wurtzite magnesium telluride (+1.5% biaxial (0001) strain at constant perpendicular cell length) was studied in DFT (PBEsol), where its calculated E_gap equals 2.2 eV. Experiment gives unstrained MgTe (β, wurtzite, P63mc) a band gap of 3.49 eV (direct).
Within HSE06 hybrid DFT, Hf1 Sb1 Ti1 (space group #139) (with the lattice vectors of TiTaSb) (remark: without LO-TO splitting) is found to have a highest-frequency Γ mode without LO–TO splitting of 271 cm⁻¹.
Bi1 Ir1 Ti6 (space group #200) was studied in HSE06 hybrid DFT, where its atomic volume equals 17 Å³ per atom.
Sn2SiS3Se3 (space group P3m1) (on the lattice of Sn2GeS3Se3) was studied in DFT-LDA, where its calculated minimum direct band gap equals 0.901 eV.
Within DFT (PBEsol), Ag1 Cu2 Zn1 (space group #123) (remark: without LO-TO splitting) is found to have a highest-frequency Γ mode without LO–TO splitting of 210 cm⁻¹.
Within HSEsol, Fe2 Ni1 Pt5 (space group #139) is found to have a N(E) within ~0.2 eV of EF of 0.352 states/eV per atom, a spin polarisation near the Fermi level of -34.73 % and a maximum site-projected spin moment of 3.778 μ_B.
ordered Hf₀.₅Zr₀.₅SeTe (space group #8) (+1.5% isotropic strain within the (100) plane) was studied in r2SCAN+D3(BJ)-ATM, where its energy difference ΔE with respect to the unstrained lattice equals 4.095 meV atom⁻¹ and its average in-plane stress (tensile positive) equals 1.576 GPa.
Within HSEsol, Br1 Te1 Tl3 (space group #12) (+1.5% isotropic strain within the (100) plane) is found to have a calculated E_gap of 0.9 eV.
Within DFT-LDA, Ge6 Ta2 Ti1 (space group #21) (remark: doubtful: it includes the strain energy of another functional's geometry) is found to have an E_f of -0.4 eV atom⁻¹.
Within PBEsol+DMFT, NiO (space group R-3m) (-1.5% uniaxial strain along [11-20]) is found to have a long-time d-shell moment in the paramagnet (maximum over sites) of 1.877 μ_B and a max. instantaneous d moment of 1.907 μ_B.
Within PET-OMat-S (machine-learned potential), Mn1 Nb2 Ru1 (space group #225) is found to have an atomic volume of 15 Å³ per atom.
Zr3RuZn2 (space group P4/mmm) was studied in PET-OMat-S (machine-learned potential), where its C44 equals 50.49 GPa, its Poisson's ratio νH in the Hill approximation equals 0.346, its longitudinal wave velocity of the polycrystalline aggregate equals 4.806 km s⁻¹, its aggregate shear-wave velocity VS equals 2.332 km s⁻¹ and its Debye temperature from elastic wave velocities equals 296.2 K.
Ba1 Ca2 O6 Se1 (space group #148) (+2% biaxial (0001) strain at constant perpendicular cell length) was studied in DFT (PBEsol) (remark: without LO-TO splitting), where its highest-frequency Γ mode without LO–TO splitting equals 640 cm⁻¹.
CsTlTe (space group P3m1) was studied in SevenNet-0 (machine-learned potential) (remark: doubtful: it relaxed to a cell whose proportions differ from the given one's by over 8%), where its C44 equals 6.84 GPa, its Poisson's ratio νH in the Hill approximation equals 0.379, its longitudinal wave velocity of the polycrystalline aggregate equals 1.762 km s⁻¹, its aggregate shear-wave velocity VS equals 0.779 km s⁻¹ and its Debye temperature from elastic wave velocities equals 73.02 K.
chalcostibite copper antimony disulfide (space group #62) (uniaxial strain ε = +1.2% along [100]) was studied in DFT (PBEsol), where its atomic volume equals 20 Å³ per atom. As measured, unstrained CuSbS2 (Pnma) has a volume of 20.70 Å³/atom (diffraction).
Within DD-PBE0+SOC, Ca1 Cd2 Ga2 N4 (space group #8) is found to have a calculated minimum direct band gap of 1.010 eV.
As1 Bi3 In4 (space group #215) was studied in HSE06 hybrid DFT, where its calculated E_gap equals 0.0 eV.
Within DFT (PBEsol), CdAl2Te4 (space group P-42m) is found to have a conduction-band effective mass of 0.25 m0.
Within DFT-LDA, Ag2 Cu1 Te4 V1 (space group #111) (remark: doubtful) is found to have a conduction-band effective mass of 1.48 m0.
Within r2SCAN meta-GGA, Ba2 Ca1 O3 (space group #71) is found to have an atomic volume of 19 Å³ per atom.
B1 C1 Mn4 (space group #97) was studied in r2SCAN meta-GGA, where its lowest zone-center optical phonon frequency (negative if imaginary) equals -182.5 cm⁻¹.
Within PET-OMat-S (machine-learned potential), Ti2Nb2C3 (space group I4/mmm) is found to have a Voigt–Reuss–Hill shear modulus of 128.4 GPa, a polycrystalline Young's modulus (Hill) of 320.6 GPa, a C11 of 460.3 GPa, a C12 of 124.0 GPa, a C13 of 104.5 GPa and a C33 of 344.8 GPa.
Within DFT (PBEsol), Al2 Ru1 W1 (space group #123) is found to have a lowest zone-center optical phonon frequency (negative if imaginary) of -74.37 cm⁻¹.
Within r2SCAN meta-GGA, Al1 In2 N3 (space group #164) is found to have a calculated E_gap of 1.7 eV.